DFT results

r2SCAN+rVV10 run on BN [Fmm2, orthorhombic], -2% uniaxial strain along [010] finished: frequency of the lowest Γ-point optical mode (negative values denote imaginary frequencies) = 761.1 cm-1
GW (G₀W₀@PBE) run on GeSiO4 [P21212] finished: theoretical lowest direct bandgap = 5.739 eV
SevenNet-l3i5 (machine-learned potential) run on SrCeCuO₄ [I4mm, tetragonal] finished: frequency of the lowest Γ-point optical mode (negative values denote imaginary frequencies) = -120.4 cm-1
DFT-HSE06 run on InSe, 2D form finished: VBM depth below vacuum = 6.50 eV
SCAN run on dhcp Ag, started as P63/mmc finished: mean atomic volume = 17.0 Å^3/atom; vs expt.: volume = 18.04 Å³/atom (diffraction)
DFT-PBEsol run on Bi4O3S3 [P2/m] finished: theoretical lowest direct bandgap = 0.476 eV
DFT-PBEsol run on anatase-type ZrO2 [I41/amd], +3% biaxial strain in the (001) plane (remark: without LO-TO splitting) finished: top zone-centre optical mode = 545 cm-1; vs expt.: unstrained ZrO2 (monoclinic, P21/c): highest zone-centre phonon = 757 cm⁻¹ (highest Raman-active mode, Raman spectroscopy)
DFT-PBE run on CuCo [P-3m1], on the lattice of RhCo finished: density of states within about 0.4 eV of the Fermi energy = 0.739 states/eV per atom, largest local magnetic moment (spin contribution) = 1.772 Bohr magnetons
PET-OMat-S (machine-learned potential) run on TiNbRu₄NiAl₃ [Amm2, orthorhombic] (remark: without LO-TO splitting) finished: top zone-centre optical mode = 329 cm-1
CHGNet 0.3.0+D3(BJ) (machine-learned potential) run on WSeS [P6̄m2, hexagonal] finished: mean atomic volume = 18.8 Å^3/atom
SevenNet-0+D3(BJ) (machine-learned potential) run on ordered CdS₀.₅Se₀.₅ [R3m, rhombohedral], +1.5% biaxial strain in the (0001) plane finished: frequency of the lowest Γ-point optical mode (negative values denote imaginary frequencies) = 38.75 cm-1
DFT-PBEsol run on HfPtSi [Pnma, orthorhombic], +1.5% uniaxial strain along [001] finished: theoretical bandgap = 0.00 eV